DFT results

r²SCAN predicts that MgCd2S2Se (100) (Imm2) (4.1 Å thick film) has an ionization potential of 6.30 eV.
N12 gives the (100) surface of Cd2HgS3 (Cmc21) (6.2 Å film) an ionization potential of 5.73 eV.
PBEsol gives CsVSe2 (001) (C2/c) (10.6 Å thick film) an ionization potential of 3.90 eV.
HSE06 predicts that the (010) surface of FrRbCu2Te2 (Cm) (6.5 Å film) has an ionization potential of 4.39 eV.
LDA gives GaAl4PAs4 (100) (Imm2) (6.0 Å thick film) an ionization potential of 5.46 eV.
HSEsol predicts that a (11-20) thin film of Cs4KH5 (ca. 9 Å thick, in the ordered crystal's own setting, outermost Cs sites occupied by Rb) has an ionization potential of 3.86 eV.
mBEEF predicts that an isolated sheet of SrI2 (R-3m) (layer count 3) has an ionization potential of 7.27 eV.
HSE06 predicts that Ag2SiTe3 (010) (Cmc2_1) (3.8 Å thick film) has an ionization potential of 5.65 eV.
HSEsol gives the (001) surface of AgNO3 (P21212) (20.4 Å film) an ionization potential of 7.73 eV.
WC gives AgInSeTe (010) (Cc) (13.3 Å thick film) an ionization potential of 5.18 eV.
PBEsol predicts that scheelite LaNbO4 (101) (14.6 Å thick film) has an ionization potential of 5.32 eV.
HSEsol predicts that In2PAs (100) (Pca2_1) (10.9 Å thick film) has an ionization potential of 5.34 eV.
r²SCAN predicts that BaSn2O3 (110) (C2/c) (15.0 Å thick film) has an ionization potential of 4.55 eV.
r2SCAN+D3(BJ)-ATM gives NaLiCuF6 (11-20) (P312) (7.5 Å thick film) an ionization potential of 8.19 eV.
As measured, ZrSe2 (P-3m1) has an ionisation energy of 6.12 eV (single crystal, (001) face, photoemission). HSE06+D3 predicts that an isolated sheet of ZrSe2 (P-6m2) (layer count 5) has an ionization potential of 5.99 eV.
PBEsol gives Al5As2Sb3 (11-20) (R3m) (4.2 Å thick film) an ionization potential of 5.33 eV.
r²SCAN gives the (001) surface of Lu2TiO5 (Cmcm) (15.4 Å film) an ionization potential of 4.52 eV.
HSE06 predicts that InGa3PAs3 (11-20) (R3m) (8.1 Å thick film) has an ionization potential of 5.46 eV.
HSE06 gives MgCdSTe (11-20) (R3m) (10.8 Å thick film) an ionization potential of 5.81 eV.
HSE06 gives In5P3As2 (11-20) (R-3m) (3.9 Å thick film) an ionization potential of 4.72 eV.
r²SCAN gives Cd5S3SeTe (010) (Imm2) (4.3 Å thick film) an ionization potential of 5.49 eV.
HSE06 gives Cs3ClBr2 (10-10) (P-3m1) (13.0 Å thick film) an ionization potential of 5.58 eV.
r²SCAN predicts that Rb2TeO2F4 (110) (C2/m) (5.2 Å thick film) has an ionization potential of 5.73 eV.
HSE06 predicts that the (110) surface of CsClF (I4/mmm) (9.0 Å film) has an ionization potential of 7.17 eV.